Computed values

SevenNet-l3i5 (machine-learned potential) run on Ge2BC2 (I4/mmm) finished: frequency of the lowest Γ-point optical mode (negative values denote imaginary frequencies) = -387.9 cm-1
GFN1-xTB (tight binding) run on HfSi3C4 (P3m1) finished: bulk modulus = 163 GPa
SevenNet-l3i5 (machine-learned potential) run on GeZrO4 (P4/mmm) finished: average volume per atom = 10.5 Å3/atom [observed: GeZrO4 (I41/a): volume 10.41 Å³/atom (diffraction)]
PET-OMat-S (machine-learned potential) run on ordered Ga0.75Al0.25P (R3m), under an applied pressure of 4.5 GPa finished: average volume per atom = 19.8 Å3/atom
PBEsol run on CaLa2SnO6 (P21/c) finished: formation energy from the elements = -2.97 eV per atom
LDA run on PbCd4S4Se (I-4m2), biaxially strained by +3% in the (100) plane finished: reciprocal of the direction-averaged inverse hole effective mass = 1.367 m_e, strain energy per atom = 11.67 meV per atom, average in-plane stress (tensile positive) = 2.482 GPa
PBE run on TaSbO5 (Pmc21) finished: calculated smallest direct gap = 0.901 eV
rev-vdW-DF2 run on BaCdOTe (Cmcm) finished: average volume per atom = 25.8 Å3/atom
GW (G0W0 from PBE) run on zinc-blende copper monochloride (F-43m), starting from the zincblende phase finished: calculated energy band gap = 1.69 eV [observed: band gap 3.4 eV (sphalerite, 4.2 K, direct)]
r2SCAN run on Y3CF5 (P-62m), under an applied pressure of 4 GPa finished: relative change in volume ΔV/V0 = -5.095 %
PBEsol run on ZrSi2O6 (C222) (remark: doubtful) finished: reciprocal of the direction-averaged inverse hole effective mass = 1.959 m_e
LDA run on KSn2Cl5 (I4/mcm), at 2 GPa finished: reciprocal of the direction-averaged inverse hole effective mass = 1.009 m_e
PET-OMAD-S (machine-learned potential) run on delafossite LaCuO2 (remark: without LO-TO splitting) finished: highest phonon wavenumber at q = 0 (without LO–TO splitting) = 626 cm-1 [observed: highest zone-centre phonon 652 cm⁻¹ (3-layer polytype, powder, Raman)]
PBEsol run on ordered TiSi0.625Ge0.375 (Pm), biaxially strained by +2% in the (001) plane finished: d_max from Si to its first coordination shell = 2.971 angstrom, lattice strain perpendicular to the (001) planes = -3.824 %
LDA run on B1 lead monoselenide, +1.6% [110] uniaxial strain finished: average volume per atom = 27.2 Å3/atom [observed: unstrained PbSe (Fm-3m): volume 28.71 Å³/atom (diffraction)]
PBE+U run on Rb2V2CrO7 (P-421m) finished: highest spin magnetic moment among all atomic sites = 3.640 μB